{"compound": "Ge₇C", "space_group": "P4̄3m", "method": "GFN1-xTB (tight binding)", "remark": "without LO-TO splitting", "maximum zone-center phonon frequency (no LO-TO splitting) [cm-1]": 311}
{"compound": "pyrochlore yttrium hafnate", "space_group": "Fd3̄m", "system": "at 16 GPa", "method": "DFT-PBEsol", "remark": "without LO-TO splitting", "maximum zone-center phonon frequency (no LO-TO splitting) [cm-1]": 861}
{"compound": "ScCuSTe", "space_group": "Pmm2", "system": "-1% uniaxial strain along [001]", "method": "PET-OMat-S (machine-learned potential)", "remark": "without LO-TO splitting", "maximum zone-center phonon frequency (no LO-TO splitting) [cm-1]": 374}
{"compound": "Hf₅Si₄N", "space_group": "R3̄m", "method": "MACE-MPA-0 (machine-learned potential)", "remark": "without LO-TO splitting", "maximum zone-center phonon frequency (no LO-TO splitting) [cm-1]": 391}
{"compound": "2H-aluminium nitride", "method": "PET-MAD-S 1.6 (machine-learned potential)", "remark": "without LO-TO splitting", "maximum zone-center phonon frequency (no LO-TO splitting) [cm-1]": 732, "expt.": "AlN (F-43m): highest zone-centre phonon 646 cm⁻¹ (film, infrared spectroscopic ellipsometry)"}
{"compound": "Bi₃Te₂Se", "space_group": "P3m1", "method": "GFN1-xTB (tight binding)", "remark": "without LO-TO splitting", "maximum zone-center phonon frequency (no LO-TO splitting) [cm-1]": 198}
{"compound": "BaHfO₂F₂", "space_group": "R3m", "method": "SevenNet-0 (machine-learned potential)", "remark": "without LO-TO splitting", "maximum zone-center phonon frequency (no LO-TO splitting) [cm-1]": 689}
{"compound": "YGaAl₂N₄ (yttrium gallium aluminum nitride)", "space_group": "P3m1", "system": "on the lattice of InGaAl2N4", "method": "DFT-PBEsol", "remark": "without LO-TO splitting", "maximum zone-center phonon frequency (no LO-TO splitting) [cm-1]": 821}
{"compound": "rock-salt BaSe", "space_group": "Fm-3m", "system": "+1.5% biaxial strain in the (001) plane, other dimensions held", "method": "DFT-PBEsol", "remark": "without LO-TO splitting", "maximum zone-center phonon frequency (no LO-TO splitting) [cm-1]": 111, "expt.": "unstrained BaSe (Fm-3m): highest zone-centre phonon 100 cm⁻¹ (infrared reflection TO mode)"}
{"compound": "AlBNAs", "space_group": "P-6m2", "method": "DFT (LDA)", "remark": "without LO-TO splitting", "maximum zone-center phonon frequency (no LO-TO splitting) [cm-1]": 964}
{"compound": "1T-TaS2", "space_group": "P-3m1", "system": "+0.5% uniaxial strain along [1-100]", "method": "PBE+D3(BJ)", "remark": "without LO-TO splitting", "maximum zone-center phonon frequency (no LO-TO splitting) [cm-1]": 376, "expt.": "unstrained TaS2 (2H, P63/mmc): highest zone-centre phonon 404 cm⁻¹ (single crystal, 300 K, Raman spectroscopy)"}
{"compound": "HfZrO4", "space_group": "P-4m2", "method": "DFT (LDA)", "remark": "without LO-TO splitting", "maximum zone-center phonon frequency (no LO-TO splitting) [cm-1]": 666}
{"compound": "K₂BrI", "space_group": "P4/mmm", "method": "RPBE", "remark": "without LO-TO splitting", "maximum zone-center phonon frequency (no LO-TO splitting) [cm-1]": 124}
{"compound": "CdSnZnO3", "space_group": "Pmm2", "method": "MACE-MPA-0 (machine-learned potential)", "remark": "without LO-TO splitting", "maximum zone-center phonon frequency (no LO-TO splitting) [cm-1]": 555}
{"compound": "LiBeAs (lithium beryllium arsenide)", "space_group": "P6₃/mmc", "method": "DFT-PBE", "remark": "without LO-TO splitting", "maximum zone-center phonon frequency (no LO-TO splitting) [cm-1]": 606}
{"compound": "tantalum(V) oxide", "space_group": "Cmmm", "method": "revPBE", "remark": "without LO-TO splitting", "maximum zone-center phonon frequency (no LO-TO splitting) [cm-1]": 813}